1. ZrV$_4$Mo$_3$ (space group P4/mmm, no. 123): DFT (r2SCAN) (remark: doubtful) ab-plane electron-phonon resistivity at 300 K 32.93 μΩ·cm, phonon-limited resistivity along the c axis at 300 K 35.12 μΩ·cm, λ$_e$-ph 1.312, electron mean free path (EMFP) at 300 K 2.141 nm
2. Cu$_2$MgGeS$_2$Te$_2$ (space group Fmm2, no. 42): SevenNet-l3i5 (machine-learned potential) G$_H$ 16.82 GPa, isotropic Young's modulus in the Voigt–Reuss–Hill (VRH) scheme 45.97 GPa, Voigt-Reuss-Hill Poisson ratio ν$_{VRH}$ 0.367, polycrystalline longitudinal sound velocity 4.134 km/s, transverse sound velocity v$_t$ of the polycrystalline aggregate 1.896 km/s, θ$_D$ from elastic constants 220.2 K
3. Co$_4$HfNbSi$_4$ (space group Cmmm, no. 65): BLYP V/N 13.6 Å³ per atom
4. GaAl$_2$N$_2$As (space group P2$_1$, no. 4): DFT (PBEsol) transverse sound velocity v$_t$ of the polycrystalline aggregate 4.014 km/s, θ$_D$ from elastic constants 555.3 K
5. Pb$_3$ZnSTe$_2$Se (space group Pm, no. 6), uniaxial strain ε = +2.4% along [001]: hybrid DFT (HSE06) a-axis length 7.501 Å, b 4.356 Å, c-axis lattice parameter 7.936 Å, calculated density 6.883 g cm⁻³, ⟨d$_{NN}$⟩ 2.710 Å, smallest first-neighbour distance of sulfur 2.774 Å
6. NaBaAgVSe4 (space group I-4): vdW-DF-cx (remark: doubtful: it includes the strain energy of another functional's geometry) formation energy per atom -0.93 eV/atom
7. Pb4S3Te (space group Cmmm): DFT (r2SCAN) calculated band-gap energy 0.45 eV
8. Ag$_5$Cu (space group Pmmm, no. 47): DFT (r2SCAN) a-axis length 2.845 Å, b 3.959 Å, c-axis lattice parameter 8.720 Å, calculated density 10.19 g cm⁻³, ⟨d$_{NN}$⟩ 2.796 Å
9. NbPt (space group P4/mmm, no. 123): DFT (PBEsol) (remark: without LO-TO splitting) highest Γ-point phonon frequency 191 cm⁻¹
10. TiW2Al2 (space group P4/mbm): DFT (PBEsol) c$_{33}$ 317.1 GPa, c$_{44}$ 143.3 GPa, Voigt-Reuss-Hill Poisson ratio ν$_{VRH}$ 0.244, polycrystalline longitudinal sound velocity 5.842 km/s, transverse sound velocity v$_t$ of the polycrystalline aggregate 3.397 km/s, θ$_D$ from elastic constants 452.8 K
11. Cd$_2$ZnSe$_2$Te (space group I-4m2, no. 119): hybrid DFT (HSE06) calculated band-gap energy 1.41 eV
12. V$_2$CP MAX phase: DFT-LDA calculated band-gap energy 0.00 eV
13. Al2GaP3Ge3S3 (space group P31m): HISS calculated band-gap energy 1.88 eV
14. ScRhNiZn (space group F-43m, no. 216): DFT (r2SCAN) (remark: without LO-TO splitting) highest Γ-point phonon frequency 257 cm⁻¹
15. HfNi$_2$Si$_2$ (space group I4/mmm, no. 139), uniaxially strained by +2% along [001], zero transverse strain: DFT-LDA near-Fermi-level density of states (DOS, window half-width ≈ 0.2 eV) 0.548 states/eV per atom, strain energy 4.748 meV atom⁻¹, uniaxial tensile stress (negative in compression) 5.905 GPa
16. ScGaO$_3$ (space group R-3c, no. 167): MS0 directional harmonic mean hole mass ⟨1/m$_h$*⟩⁻¹ 1.241 m₀
17. Li2Nb2Se3S (space group P3m1), +3% uniaxial strain along [11-20], other dimensions held: DFT (r2SCAN) calculated band-gap energy 0.68 eV
18. AlBAs2 (space group R3m), +2% biaxial strain in the (0001) plane: DFT (PBEsol) calculated band-gap energy 0.39 eV
19. Ce3GaN (space group Pm-3m): hybrid DFT (HSE06) magnetization M 0.64 μ_B/atom
20. hcp Ru (space group P6$_3$/mmc, no. 194), uniaxial strain ε = +3% along [0001]: GFN1-xTB (tight binding) minimum optical phonon frequency ω$_{min}$ at the Γ point (imaginary modes negative) 129.3 cm⁻¹
21. LaNi$_3$Cu$_2$ (space group P6/mmm, no. 191): HISS calculated band-gap energy 0.00 eV [measured: band gap 0 eV (Haucke compound, a metal, no gap)]
22. Hg$_2$Mn$_2$S$_3$Te (space group Pm, no. 6): DFT-LDA V/N 21.0 Å³ per atom
23. Sc$_3$Sb$_2$Se (space group P-3m1, no. 164): WC near-Fermi-level density of states (DOS, window half-width ≈ 0.2 eV) 0.381 states/eV per atom
24. L12 Fe$_3$Pt (space group Pm-3m, no. 221), biaxially strained by -2.4% in the (110) plane: TM V/N 12.5 Å³ per atom [measured: unstrained Fe3Pt (Pm-3m): volume 14.49 Å³/atom (diffraction)]
25. LuWN$_3$ (space group Ama2, no. 40): DFT-LDA calculated direct gap E$_g$,dir 1.815 eV
26. zincblende AlN, biaxially strained by +1.5% in the (001) plane: hybrid DFT (HSE06) calculated direct gap E$_g$,dir 5.348 eV [measured: AlN (F-43m): smallest direct gap 5.93 eV (film, spectroscopic ellipsometry)]
27. La2Mn2O3Te2 (space group I4/mmm): LDA+U magnetization M 0.00 μ_B/atom
28. RuGe$_2$ (space group C2/m, no. 12): BLYP near-Fermi-level density of states (DOS, window half-width ≈ 0.2 eV) 0.344 states/eV per atom
29. In$_5$GaAs$_3$PSb$_2$ (space group P1, no. 1): HISS electron band mass 0.05 m₀
30. MgZn$_3$S$_4$ (space group P3m1, no. 156): DFT (r2SCAN) minimum optical phonon frequency ω$_{min}$ at the Γ point (imaginary modes negative) 53.37 cm⁻¹
31. W5Ti3 (space group P-4m2): EAM (force field) G$_H$ 109.6 GPa, isotropic Young's modulus in the Voigt–Reuss–Hill (VRH) scheme 284.0 GPa, c$_{11}$ 437.8 GPa, c$_{12}$ 121.9 GPa, c$_{13}$ 126.3 GPa, c$_{33}$ 467.8 GPa
32. TaMo$_6$ (space group R-3m, no. 166), biaxially strained by -2% in the (0001) plane: MACE-MPA-0 (machine-learned potential) (remark: without LO-TO splitting) highest Γ-point phonon frequency 234 cm⁻¹